Computed values

hexagonal BN (boron nitride) (P6̄m2, hexagonal), sheet, 1 layer | LDA | theoretical smallest valence-to-conduction band gap at the same k-point 4.615 eV [lab value: BN (hexagonal (layered), P63/mmc): smallest direct gap 6.42 eV (film, 300 K, photocurrent excitation spectroscopy)]
ZrGa2-type TiAl₂ | LDA | ΔE_f -0.46 eV/atom
RuNiGe2 (P4/mmm), (110) surface, 8.6 Å film | PBEsol | vacuum work function 4.68 eV
TaMoS2Te2 (P-6m2), Sc substituting for Mo, 1 in 4 | rev-vdW-DF2 (remark: doubtful) | mean density of states in a window of roughly ±0.4 eV centred on E_F 0.691 states/eV per atom
NbMo (Cmmm), (100) surface, 12.9 Å film | WC (remark: doubtful: it includes the strain energy of another functional's geometry) | γ_surf 3.32 J/m²
cubic LiPtGa₂ (Fm3̄m, cubic), Mg_{Ga}, 1 in 16 | AM05 (remark: doubtful: it includes the strain energy of another functional's geometry) | substitution energy -0.11 eV
rhombohedral ordered Ga₀.₅Al₀.₅P (112̄0) (R3m, rhombohedral), 7.8 Å film | HSE06@PBE | ionization potential (IP) 6.01 eV
α-MoO3 (Pnma) | rev-vdW-DF2 | average electron effective mass 0.94 m₀
ScAl3O6 (R3), neutral Al vacancy (site 3 of 3), 40-atom cell, from the pure elements | PBEsol | ΔE_f 11.94 eV
rhombohedral FeCo₃S₈ (R3̄, rhombohedral) | PBEsol | mean density of states in a window of roughly ±0.4 eV centred on E_F 0.416 states/eV per atom | spin polarisation in the vicinity of the Fermi level 65.14 % | largest local magnetic moment (spin contribution) 0.856 Bohr magnetons
orthorhombic InTaO₂S₂ (Cmmm, orthorhombic) | SevenNet-l3i5 (machine-learned potential) | ΔE_f -1.33 eV/atom
Sn4GeSi4C3 (Cm) | PBE | calculated density 4.946 g/cm^3 | ⟨d_NN⟩ 2.075 Å | lattice parameter a 14.24 Å | unit-cell edge length b 3.734 Å | lattice parameter c 9.211 Å | conventional unit-cell parameter β 107.5 degrees